| crystal | symmetry | system | theory | theoretical E_g [eV] | experiment |
|---|---|---|---|---|---|
| Mg₂HgZnS₄ | P3m1 | - | HSE06 | 2.13 | - |
| Sr2ScO3F | P4/nmm | (100) surface, 10.1 Å film | r2SCAN | 3.16 | bulk Sr2ScO3F (K2MgF4-type layered perovskite, I4/mmm): band gap = 5.38 eV (powder, diffuse reflectance spectroscopy) |